triclinic Hg7Se2Te5 in P1, vanadium-on-Hg substitution (site 5 of 7), sublattice concentration 1/14 by MACE-MPA-0 (machine-learned potential) -> substitution energy 0.39 eV
VPd in P4/nmm, (100) surface, 18.3 Å film by HSE06 (remark: doubtful: a missing or small moment may come from starting with too little spin, or none) -> work function 4.01 eV
trigonal WTiMo2S8 in P3m1, Cr-on-Mo substitution (site 1 of 2), sublattice concentration 1/6 by r2SCAN-L -> density of states within about 0.4 eV of the Fermi level 0.154 states/eV per atom
Ti2InN MAX phase, (10-10) face, 7.9-Å-thick slab by LDA (remark: doubtful: it includes the strain energy of another functional's geometry) -> surface energy 2.57 J/m²
Pd4Ag3Te in I4/mmm, neutral Pd vacancy, 32-atom cell by HSE06 -> density of states within about 0.4 eV of the Fermi level 0.335 states/eV per atom
monoclinic Sc6Co3As2P in C2 by BLYP -> density of states within about 0.4 eV of the Fermi level 0.719 states/eV per atom
L10 AuCu by EAM (force field) -> volume 14.4 Å³ per atom; vs expt.: volume = 14.39 Å³/atom (diffraction)
monoclinic tribarium tungstate in C2/m by PBEsol -> bulk modulus 100 GPa
SrCo2Al9 in P6/mmm, Ni substituting for Co, 1 in 4 by BEEF-vdW -> density of states within about 0.4 eV of the Fermi level 0.241 states/eV per atom
rhombohedral NiAu4Sn10 in R-3m, (10-11) face, 7.9-Å-thick slab by PBEsol -> work function 4.37 eV
tetragonal Zr3Ti2Ag in P4/mmm, (110) face, 8.7-Å-thick slab by PBEsol -> surface energy 1.72 J/m²
Sn3AsTe2 in P-1, Cl substituting for Te, 1 in 12 by SevenNet-0 (machine-learned potential) -> substitution energy -0.96 eV
monoclinic Hg3S2Te in Cc, (010) face, 19.4-Å-thick slab by HSE06 -> calculated band gap 0.74 eV
tetragonal ordered Hf0.5Zr0.5O2 in I4_1/amd, (110) face, 3.6-Å-thick slab by PET-MAD-S 1.6 (machine-learned potential) -> surface energy 1.12 J/m²
HfWMo2Si8 in Cmmm, neutral H interstitial, 24-atom cell by BLYP -> density of states within about 0.4 eV of the Fermi level 0.217 states/eV per atom
orthorhombic RuZnCd5 in Immm by r2SCAN+SOC -> density of states within about 0.4 eV of the Fermi level 0.398 states/eV per atom
rhombohedral CoNiCu2 in R-3m, (11-20) face, 7.4-Å-thick slab by HISS -> calculated band gap 0.00 eV
tetragonal TiCo2Sn in P4/mmm, (110) face, 8.7-Å-thick slab by PBEsol (remark: doubtful) -> magnetic moment 0.05 μB per atom
cubic PdGeTe in P2_13, neutral Pd on the Ge site, simulation box of 24 atoms by optB86b-vdW -> density of states within about 0.4 eV of the Fermi level 0.394 states/eV per atom
monoclinic In2Al5P2As5 in Cm, neutral P on the As site (site 3 of 5), relative to the pure elements, supercell of 42 atoms by r2SCAN+SOC -> formation energy -0.13 eV
Ga3AlN3P in P3m1, neutral Al-on-Ga antisite (site 2 of 6), 48-atom cell, from the pure elements by PET-OMat-S (machine-learned potential) -> formation energy -0.89 eV
orthorhombic La3YSb4 in Cmmm, Lu-on-Y substitution, sublattice concentration 1/4 by HISS -> density of states within about 0.4 eV of the Fermi level 0.071 states/eV per atom
orthorhombic ordered In0.375Ga0.5Al0.125As in Amm2 by HSE06 -> calculated widest gap near the Fermi level 0.987 eV, calculated gap between filled and empty levels 0.987 eV
rhombohedral Ba3Au in R-3m, (11-20) face, 13.8-Å-thick slab by MVS -> density of states within about 0.2 eV of the Fermi level 1.339 states/eV per atom